First-principles data

r²SCAN predicts that Mn<sub>3</sub>NiN (space group Pm-3m) (uniaxial strain ε = +1.5% along [001]) has a net magnetic moment of 2.01 μB per atom.
LDA predicts that a 2D sheet of PtSe<sub>2</sub> has an ionization potential of 5.90 eV.
GGA-PBEsol gives SrCaCd<sub>4</sub>Bi<sub>4</sub> (space group P2/m) ((001) in-plane biaxial strain of -1.5%) a longest distance from Bi to its first shell of neighbours of 3.336 Å and a strain normal to the (001) plane of 1.242 %.
HSE06 predicts that InAl<sub>3</sub>P<sub>2</sub>As<sub>2</sub> (space group Pm) ((001) in-plane biaxial strain of +2.4%) has a calculated band gap of 1.81 eV.
GGA-PBEsol predicts that Li2AgSn (space group Fm-3m) has a volume of 16.6 Å³ per atom. In experiments on it, the volume is 17.68 Å³/atom (diffraction).
non-SCC DFTB+LJ (tight binding) predicts that a 2D sheet of MoS<sub>2</sub> (in-plane uniaxial ε = +1.5%, ⊥ shortest lattice translation) has a lowest optical phonon at the zone centre (negative if imaginary) of 478.7 cm⁻¹.
MACE-MPA-0 (machine-learned potential) gives Zn<sub>3</sub>SiO<sub>5</sub> (space group P4/nmm) a shear modulus (Hill average) of 51.89 GPa, a Young's modulus (Hill average) of 139.3 GPa, an elastic constant C11 of 215.6 GPa, an elastic constant C12 of 101.7 GPa, an elastic constant C13 of 115.5 GPa and an elastic constant C33 of 234.2 GPa.
LDA predicts that L12 ScGa<sub>3</sub> (space group Pm-3m) has a longitudinal speed of sound in a polycrystal of 4.863 km/s, a transverse speed of sound in a polycrystal of 2.715 km/s and an elastic Debye temperature of 356.3 K.
GGA-PBEsol gives TiTa<sub>4</sub>NbC<sub>6</sub> (space group P3m1) (uniaxial strain ε = +0.8% along [0001]) a volume of 10.9 Å³ per atom.
CHGNet 0.3.0 (machine-learned potential) gives ordered SnS₀.₂Se₀.₂Te₀.₆ (space group I4mm, no. 107) (biaxial ε∥ = +1%, (110) plane) an energy relative to the unstrained cell of 0.378 meV/atom and a mean in-plane stress, positive in tension of 0.203 GPa.
GGA-PBE predicts that Sr<sub>2</sub>MnVO<sub>6</sub> (space group P4/mmm) (P = 4 GPa) has a net magnetic moment of 0.27 μB per atom.
AM05 predicts that Sr2AgGaO4 (space group P4/mmm) has a volume of 15.3 Å³ per atom.
SevenNet-l3i5 (machine-learned potential) gives FeRhGe (space group P-62m) a lowest optical phonon at the zone centre (negative if imaginary) of 88.21 cm⁻¹.
EAM (force field) predicts that NiAl7 (space group C2/m) has a lowest optical phonon at the zone centre (negative if imaginary) of 78.51 cm⁻¹.
GGA-PBE gives rhombohedral BaTiO3 (space group R3m) a volume of 13.5 Å³ per atom. In experiments on BaTiO3 (R3m), the volume is 12.83 Å³/atom (diffraction).
GGA-PBEsol predicts that YIn<sub>3</sub>O<sub>6</sub> (space group R3) has a volume of 13.2 Å³ per atom.
GGA-PBE predicts that InGaO<sub>3</sub> (space group R-3) ((0001) in-plane biaxial strain of +1.2%) has a strain normal to the (0001) plane of -0.965 %.
r²SCAN predicts that ZrTaC<sub>2</sub> (space group P4/mmm) has a density of states within about 0.2 eV of the Fermi level of 0.268 states/eV per atom and a mean Fermi velocity of 8.003 10⁵ m/s.
r2SCAN+rVV10 gives Si5C4Sn (space group R3m) a density of states within about 0.2 eV of the Fermi level of 0.179 states/eV per atom.
LDA+U predicts that cubic perovskite RbZnF<sub>3</sub> (space group Pm-3m) has a static dielectric constant of 7.1.
LDA gives YIn<sub>2</sub>N<sub>3</sub> (space group P-3m1) (remark: doubtful) a hole mass (harmonic mean over directions) of 0.637 m_e.
PET-OMat-S (machine-learned potential) gives ScInAl<sub>2</sub>N<sub>4</sub> (space group Pm) (uniaxially strained by +3.6% along [010], zero transverse strain) an energy relative to the unstrained cell of 13.02 meV/atom and a uniaxial stress, positive in tension of 8.772 GPa.
PBE+D3 predicts that LuF3 (space group P-3c1) (+2.4% uniaxial strain along [0001]) has a calculated band gap of 8.12 eV.
PBEsol+D3(BJ) gives ScGaZnO<sub>4</sub> (space group R3m) (in the unit cell of InGaZnO<sub>4</sub>) a lowest optical phonon at the zone centre (negative if imaginary) of 102.1 cm⁻¹.